Simulation summary

[hybrid DFT (HSE06)] monoclinic ordered InP0.6As0.4 (space group Cm, No. 8): computed E_gap = 0.92 eV [experiment: InP0.6As0.4 (alloy, F-43m): band gap 0.93 eV (film, 4 K, photoluminescence)]
[PW91] rhombohedral Cs2Ga2SO3 (space group R-3m, No. 166) (remark: doubtful): hole eff. mass (directional harmonic avg.) = 2.341 m_0
[DFT (PBE)] WReS3Se, two-dimensional crystal, +3% in-plane uniaxial strain perpendicular to the shortest lattice vector, other dimensions fixed (remark: doubtful: the cell may not be fully relaxed): average nearest-neighbor distance ⟨dNN⟩ = 2.426 Å, height difference Δz between the highest and lowest atoms = 3.245 Å, d_min(Se–first shell) = 2.541 Å, maximum first-shell bond length around selenium = 2.559 Å
[DFT (PBEsol)] rock-salt lithium hydride: mass per unit volume = 0.837 g cm⁻³, average nearest-neighbor distance ⟨dNN⟩ = 1.990 Å, a-axis length = 3.980 Å, average distance from the Li site to its 6 nearest neighbors = 1.990 Å [experiment: density 0.77 g/cm³ (293 K, approximate), a = 4.085 Å (rock salt, X-ray diffraction)]
[DFT (r2SCAN)] rhombohedral LiTaO3 (lithium metatantalate) (space group R-3c, No. 167), (0001)-plane biaxial strain: +3% (remark: doubtful): electron effective mass m* = 0.63 m_0
[DFT (PBEsol)] stannite-type Cu2CoSiS4, at 2.5 GPa: net magnetization = 0.00 μB per atom
[PBE+D3(BJ)] KGaSSe (space group P3m1): mass per unit volume = 3.183 g cm⁻³, average nearest-neighbor distance ⟨dNN⟩ = 2.720 Å, a-axis length = 3.723 Å, c-axis lattice parameter = 19.11 Å, average distance from the K site to its 4 nearest neighbors = 3.197 Å
[DFT (PBE)] LaFe3Si2 (space group P6/mmm), -2.4% biaxial strain in the (0001) plane: a-axis length = 5.177 Å, c-axis lattice parameter = 3.769 Å, mass per unit volume = 6.884 g cm⁻³, average nearest-neighbor distance ⟨dNN⟩ = 2.502 Å, d_min(La–first shell) = 2.989 Å, maximum first-shell bond length around lanthanum = 3.202 Å
[MACE-MPA-0 (machine-learned potential)] La2YScO6 (space group Amm2): lowest optical phonon frequency at Γ (imaginary shown as negative) = 81.43 1/cm
[DFT (PBE)] orthorhombic ordered Ta0.5Nb1.5CN (space group Pmm2, No. 25), (100) in-plane biaxial strain of -2.25%, no out-of-plane cell relaxation (remark: doubtful: the k-mesh, or the interpolation on it, may be too coarse): N(E) within ~0.2 eV of EF = 0.431 states/eV per atom
[PBE+rVV10L] monoclinic ordered PdGe0.5Si0.5 (space group P21, No. 4), constrained to the Ni2GeSi lattice: N(E) within ~0.2 eV of EF = 0.258 states/eV per atom
[GLLB-SC] orthorhombic ordered Ga0.5Al0.5Sb0.25As0.75 (space group Fmm2, No. 42), at 3 GPa: computed minimum direct band gap = 1.463 eV
[DFT (PBE)] cubic cesium lead trifluoride, (001)-plane biaxial strain: -2%: mass per unit volume = 5.792 g cm⁻³, average nearest-neighbor distance ⟨dNN⟩ = 2.612 Å, d_min(F–first shell) = 2.399 Å, maximum first-shell bond length around fluorine = 2.473 Å, (001) out-of-plane strain = 1.040 % [experiment: unstrained CsPbF3 (Pm-3m): density 6 g/cm³]
[PBE+D3] hexagonal ZnSiN2 (zinc silicon nitride) (space group P-6m2, No. 187) (remark: doubtful: it includes the strain energy of another functional's geometry): E_f = 0.39 eV atom⁻¹
[EAM (force field)] hexagonal close-packed rhenium: bulk modulus B0 = 382 GPa [experiment: bulk modulus 372 GPa (hcp, earlier compression experiment)]
[GFN1-xTB (tight binding)] h-boron nitride, uniaxial [1-100] strain of +1.6%, laterally clamped: lowest optical phonon frequency at Γ (imaginary shown as negative) = 18.85 1/cm
[DFT (PBE)] tetragonal Hf3NbO8 (space group P-4m2, No. 115), (001)-plane biaxial strain: -2%: a-axis length = 3.524 Å, c-axis lattice parameter = 10.55 Å, mass per unit volume = 9.586 g cm⁻³, average nearest-neighbor distance ⟨dNN⟩ = 2.040 Å, d_min(Hf–first shell) = 2.046 Å, maximum first-shell bond length around hafnium = 2.047 Å
[DFT-LDA] orthorhombic ordered Ga0.875Al0.125Sb (space group Pmm2, No. 25) (remark: doubtful: the gap is so narrow that the bands may be inverted): hole eff. mass (directional harmonic avg.) = 0.043 m_0
[DFT-LDA] ScTaCl8 (space group P2): volume = 23.3 Å3/atom
[HSE06@PBE] cubic LaAlO3 (space group Pm-3m), -2% biaxial strain in the (111) plane: computed E_gap = 5.18 eV [experiment: unstrained LaAlO3 (perovskite): band gap 5.6 eV (d-state bandgap)]
[DFT (PBEsol)] CoPtGeSi (space group Pmn21): E_f = -0.54 eV atom⁻¹
[DFT (PBE)] tetragonal ordered Mg0.5Cd0.25Zn0.25O (space group P4/mmm, No. 123): E_f = -1.83 eV atom⁻¹
[GW (G0W0@PBE)] trigonal ordered Ge0.375Si0.625 (space group P3m1, No. 156), (0001)-plane biaxial strain: -1.5%: computed minimum direct band gap = 1.440 eV
[DFT (PBEsol)] GaSb (gallium(III) antimonide): bulk modulus B0 = 51 GPa [experiment: bulk modulus 56.5 GPa]